Computed values

FeF2 (iron difluoride) (space group I4/mmm, tetragonal) by TM => highest spin moment of any atom 3.650 μB [measured: FeF2 (P42/mnm): ordered moment = 4.05 μB (for Fe, at a low temperature)]
Ca3Lu3As2PS3 (space group Cm, monoclinic) by r2SCAN meta-GGA => E_form -2.02 eV per atom
ZnSe (space group P42/mnm), +0.75% biaxial strain in the (100) plane by HSE06 hybrid DFT => theoretical bandgap energy 2.40 eV [measured: unstrained ZnSe (F-43m): band gap = 2.58 eV (298 K)]
Fe3Co3Pt2 (space group P4mm, tetragonal) by SCAN+rVV10 => magnetization M 1.87 μ_B/atom
ScAl6GaAs8 (space group P3m1, trigonal) by HSE06 hybrid DFT (remark: doubtful) => me* 2.45 m_0
CsRb3Cd4O2S4 (space group P1, triclinic) by r2SCAN meta-GGA => crystallographic density Dx 4.545 g/cm^3, mean NN distance 2.497 Å, unit-cell edge length a 6.871 Å, unit cell dimension b 7.396 Å, unit cell dimension c 8.388 Å, average of the 3 shortest interatomic distances from the S site 2.614 Å
PtPdSi2 (space group P21/m, monoclinic) by DFT-LDA => D(E) averaged from about 0.2 eV below to about 0.2 eV above EF 0.245 states/eV per atom
SrLaGa8 (space group C2/m, monoclinic), +1.5% biaxial strain in the (001) plane, other dimensions held by GGA-PBEsol => D(E) averaged from about 0.2 eV below to about 0.2 eV above EF 0.328 states/eV per atom, energy difference ΔE with respect to the unstrained lattice 4.126 meV per atom, average in-plane stress (tensile positive) 2.065 GPa